CaMnRuSi2 (space group No. 119), magnetic ordering: UUD
functional: r2SCAN
magnetic moment: 0.19 μB/atom

PuGa2 (space group No. 191)
functional: SevenNet-l3i5 (machine-learned potential)
volume: 20.7 Å³/atom

Pb3Zn3S2Se4 (space group No. 8)
functional: MACE-MPA-0 (machine-learned potential)
bulk modulus: 30 GPa

CoNiAgCu (space group No. 25), +1% uniaxial strain parallel to [001]
functional: MACE-MPA-0 (machine-learned potential)
volume: 13.2 Å³/atom

ordered Mg0.2Cd0.6Zn0.2S0.6Se0.4 (space group No. 1), P1 atomic arrangement with 47% mixed pairs
functional: PBEsol
remark: doubtful: it relaxed to a cell whose proportions differ from the given one's by over 8%
electron effective mass: 0.13 m_e

Zr2Ir3CuSi4 (space group No. 115)
functional: HSE06
volume: 15.4 Å³/atom

GdGa2 (space group No. 191)
functional: PBEsol
volume: 20.6 Å³/atom
experimental value: volume = 21.30 Å³/atom (diffraction)

Ba3In2O6 (space group No. 139), under biaxial strain of -2.4% in the (001) plane
functional: SCAN0
theoretical smallest direct gap: 4.068 eV
median energy of the optical transitions: 10.81 eV

NaBBr4 (space group No. 63)
functional: PET-MAD-S 1.6 (machine-learned potential)
volume: 30.9 Å³/atom

SrCaFeSnO6 (space group No. 216)
functional: AM05
magnetic moment: 0.36 μB/atom

Ca2PdAu3Cd2 (space group P3m1)
functional: r2SCAN
volume: 21.6 Å³/atom

C2H3N5O2 (space group No. 19)
functional: rVV10
lattice constant b: 9.297 Å
lattice constant c: 14.12 Å
density: 1.877 g/cm³
mean distance to the nearest neighbour: 1.189 Å
experimental value: a = 3.607, b = 9.299, c = 14.057 Å (293 K, diffraction, on the paper's own axes)